Calculated properties

Cu8 Pb1 Sn1 (Cmcm, no. 63) / DFT (r2SCAN) / density 9.17 g/cc / signed distance to the hull of all other phases (positive above) 46 meV/atom / E_coh per atom 3.68 eV atom⁻¹ / total density of states (TDOS) at E_F 0.31 per eV per atom
LuScO3 (lutetium scandate) (R-3, no. 148) / DFT (PBE) / magnetization M 0.0 Bohr magnetons per atom
Cl1 N3 Se1 Zr3 (R-3m, no. 166) / r2SCAN+rVV10 / average volume per atom 16 Å³ per atom
Ni1 P2 Ti2 (Pmc21, no. 26) / DFT (PBEsol) / E_form -1.1 eV atom⁻¹
Mn2FeTaO6 (R3) / DFT (r2SCAN) / average volume per atom 11 Å³ per atom
Cl6 Mn2 Rb1 (P4/mmm, no. 123) / r2SCAN+U+rVV10 / magnetization M 1.0 Bohr magnetons per atom
Pb3 Se4 Tl2 (P-3m1, no. 164) / DFT (r2SCAN) / computed band gap 0.5 eV
B4 Ni9 Zn7 (Pm, no. 6), pH: 7 / a Pourbaix diagram (r2SCAN, with tabulated energies of ions and oxides) / thermodynamic driving force for aqueous decomposition at pH 7 and a potential of 0.7 V 2.28 eV atom⁻¹ / proportion of atoms other than O and H forming aqueous or gaseous species at 0.7 V and pH 7 100 % / volume ratio of oxygen-containing solid products to the parent phase at pH 7 and 0.7 V 0.0
Ag1 Cu1 S3 Si1 (Cc, no. 9) / r2SCANh / computed band gap 2.5 eV
Br1 Hg2 O1 (C2/c, no. 15) / r2SCAN+rVV10 / magnetization M 0.0 Bohr magnetons per atom
F6 Mn1 Na1 Ti1 (P321, no. 150) / DFT (r2SCAN) / average volume per atom 13 Å³ per atom
antiperovskite Mn3RhN / DFT (r2SCAN) / E_form -0.5 eV atom⁻¹
gamma-manganese oxyhydroxide / r2SCAN+U / bulk modulus K 109 GPa; vs experiment: bulk modulus 86 GPa (powder, synchrotron X-ray diffraction in a diamond anvil cell to 12.7 GPa)
Fe2P-type dinickel phosphide / DFT (r2SCAN) / density 7.54 g/cc / E_coh per atom 4.72 eV atom⁻¹ / total density of states (TDOS) at E_F 0.64 per eV per atom; vs experiment: density 7.2 g/cm³ (pycnometry)
Pr2Lu4O9 (Cm) / hybrid DFT (HSE06) (remark: 4f levels left out) / computed band gap 4.9 eV
Co1 La1 O4 Sr1 (C2/m, no. 12) / r2SCAN+U / signed distance to the hull of all other phases (positive above) -31 meV/atom